At the DFT-r2SCAN level, V2GeO4F2 [Pnma] (+1% biaxial strain in the (100) plane) shows a cell length a of 9.248 Å, a lattice parameter b of 8.952 Å, a lattice parameter c of 4.973 Å, a density ρ of 4.461 g/cm^3, a mean nearest-neighbour distance of 1.837 Å and a shortest V–neighbor distance in the first coordination shell of 1.928 Å. In experiments on V2GeO4F2 (Pnma), a = 9.336, b = 8.898, c = 4.912 Å (diffraction, on the paper's own axes).

According to DFT-r2SCAN, an ultrathin sheet of ZnSnCl$_{6}$ (on the lattice of ZnGeCl6) has a theoretical bandgap of 3.65 eV.

At the DFT-PBEsol level, W$_{2}$MoCrC$_{4}$ [Pmm2, #25] (-1.5% biaxial strain in the (001) plane, other dimensions held) shows a mean nearest-neighbour distance of 2.105 Å, a shortest Cr–neighbor distance in the first coordination shell of 2.080 Å and a first-shell Cr bond distance (max.) of 2.098 Å.

According to DFT-r2SCAN, Mg$_{5}$ZnO$_{6}$ [Cmmm, #65] (remark: doubtful: it includes the strain energy of another functional's geometry) has a heat of formation of -2.80 eV atom⁻¹.

At the PET-OMat-S (machine-learned potential) level, B2 NiMn [Pm-3m] (+2% biaxial strain in the (001) plane, other dimensions held) shows an elastic strain energy of 9.481 meV per atom and an average in-plane normal stress (+ tensile, − compressive) of 5.869 GPa.

According to DFT-r2SCAN, CaLaTi$_{2}$O$_{6}$ [Fm$\bar{3}$m, #225] has a heat of formation of -3.47 eV atom⁻¹.

At the DFT-PBEsol level, TaNbC$_{2}$ [R$\bar{3}$m, #166] (-0.75% uniaxial strain along [1-100]) shows a cell length a of 3.126 Å, a lattice parameter c of 15.45 Å, a density ρ of 11.30 g/cm^3, a mean nearest-neighbour distance of 2.212 Å, a shortest Nb–neighbor distance in the first coordination shell of 2.225 Å and a first-shell Nb bond distance (max.) of 2.232 Å.

At the DFT-HSE06 level, HfSnS$_{3}$Se [P3m1, #156] (+1.2% uniaxial strain along [1-100]) shows a theoretical direct gap E$_{g}$,dir of 2.222 eV.

At the SevenNet-0 (machine-learned potential) level, CdHgSTe [P4/mmm, #123] (at 4.5 GPa) shows a mean atomic volume of 24.0 Å³/atom.

According to DFT-PBE, spinel ZnSc$_{2}$O$_{4}$ has a C$_{44}$ of 87.53 GPa, a Poisson's ratio (Voigt–Reuss–Hill average) of 0.286, a polycrystalline longitudinal sound velocity of 7.617 km s⁻¹, a speed of sound (shear waves, polycrystal) of 4.172 km s⁻¹ and a Debye temperature Θ$_{D}$ from the average sound velocity of 600.9 K.

At the GW (G0W0 from PBE) level, B3 beryllium sulfide shows a theoretical bandgap of 4.60 eV. Experiment gives BeS (F-43m) a band gap of 5.5 eV.

According to DFT-PBE, PbZrO3 [Pnma] (remark: doubtful: it includes the strain energy of another functional's geometry) has an E − E(Amm2) of 5.65 meV per atom.

At the PBE+D3(BJ) level, selenium [P3$_{1}$21, #152] (+1% biaxial strain in the (0001) plane) shows a cell length a of 4.100 Å, a lattice parameter c of 5.109 Å, a density ρ of 5.289 g/cm^3, a mean nearest-neighbour distance of 2.440 Å, a shortest Se–neighbor distance in the first coordination shell of 2.440 Å and a first-shell Se bond distance (max.) of 2.440 Å. Experimentally, unstrained Se (P3121) has a = 4.36, c = 4.95 Å (298 K, crystalline). Experimentally, unstrained Se (hexagonal-rhombohedral, P3121) has a density of 4.792 g/cm³ (293 K).

According to DFT-PBE, Y$_{4}$PN$_{3}$ [Pm$\bar{3}$m, #221] has a shear modulus (VRH average) of 94.87 GPa, a VRH-averaged elastic modulus E of 227.1 GPa, a C$_{11}$ of 261.5 GPa, a C$_{12}$ of 56.61 GPa and a C$_{44}$ of 90.13 GPa.

At the PBE+D3(BJ) level, an ultrathin sheet of BiSbTe$_{3}$ shows an EA of 4.23 eV.

At the rev-vdW-DF2 level, AgInClBr [Amm2] (-1.5% uniaxial strain along [100]) shows a first-shell Ag bond distance (max.) of 2.850 Å.

According to DFT-PBEsol, TiNbCo$_{4}$ [F$\bar{4}$3m, #216] (+1.2% biaxial strain in the (111) plane) has a density of states within about 0.2 eV of the Fermi energy of 1.490 states/eV per atom, a degree of spin polarisation around E$_{F}$ of -5.76 %, a maximum local spin moment of 0.332 μ_B and an average in-plane normal stress (+ tensile, − compressive) of 5.457 GPa.

At the PW91 level, Pd6Si2Ge [P3] (remark: doubtful: it includes the strain energy of another functional's geometry) shows a heat of formation of -0.59 eV atom⁻¹.

According to DFT-PBEsol, Bi$_{2}$MnAlO$_{6}$ [R3, #146] has a heat of formation of -1.81 eV atom⁻¹.

According to PBE+D3, SiGe3N4O2 [P1] (remark: doubtful: it includes the strain energy of another functional's geometry) has a heat of formation of -0.90 eV atom⁻¹.

According to GLLB-SC, beta-quartz silica has a theoretical bandgap of 9.60 eV. In experiments on SiO2 (amorphous, fused silica), the band gap is 8.9 eV.

According to DFT-r2SCAN, Al$_{2}$NP [P3m1, #156] (+2.25% shear strain between [0001] and [1-100]) has a mean nearest-neighbour distance of 2.020 Å, a shortest P–neighbor distance in the first coordination shell of 2.239 Å and a first-shell P bond distance (max.) of 2.356 Å.

According to SevenNet-l3i5 (machine-learned potential), Zn$_{3}$Bi$_{2}$ [Pn$\bar{3}$m, #224] has a frequency of the lowest Γ-point optical mode (negative values denote imaginary frequencies) of -46.83 cm^-1.

According to DFT-PBE, B2 MnV has a theoretical bandgap of 0.00 eV.

According to DFT-PBE, RhCo$_{4}$Ag [P$\bar{6}$, #174] (+4.5% biaxial strain in the (10-10) plane) has a density of states within about 0.2 eV of the Fermi energy of 0.988 states/eV per atom, a degree of spin polarisation around E$_{F}$ of -70.71 %, a maximum local spin moment of 1.854 μ_B, an elastic strain energy of 44.57 meV per atom and an average in-plane normal stress (+ tensile, − compressive) of 11.88 GPa.

According to MACE-MPA-0 (machine-learned potential), GeSiO$_{4}$ [Cc, #9] has a mean atomic volume of 19.1 Å³/atom.

According to DFT-PBEsol, cerium [Cmcm, #63] has a density ρ of 9.695 g/cm^3, a mean nearest-neighbour distance of 2.844 Å, a cell length a of 3.051 Å, a lattice parameter b of 6.092 Å, a lattice parameter c of 5.165 Å and a min. NN distance for Ce of 2.844 Å. Measurements on Ce (γ, fcc, Fm-3m) find a density of 6.77 g/cm³.

At the PET-OMat-S (machine-learned potential) level, CdHgSnSe$_{4}$ [I$\bar{4}$, #82] shows a frequency of the lowest Γ-point optical mode (negative values denote imaginary frequencies) of 39.93 cm^-1.

According to DFT-PBE, ZrSiC2 [P3m1] (P3m1 order with 12% unlike pairs) has a density ρ of 4.432 g/cm^3, a mean nearest-neighbour distance of 2.005 Å, a cell length a of 3.333 Å and a lattice parameter c of 22.33 Å.

According to WC, A15 Mo$_{3}$Ga (at 1.5 GPa) has a density of states within about 0.2 eV of the Fermi energy of 0.467 states/eV per atom.

At the DFT-PBEsol level, HfZr [P-6m2] (+3% biaxial strain in the (0001) plane) shows a relative change in the (0001) interplanar spacing of -2.272 %.

At the DFT-PBEsol level, Al2S3 [R-3c] shows a mean atomic volume of 17.1 Å³/atom.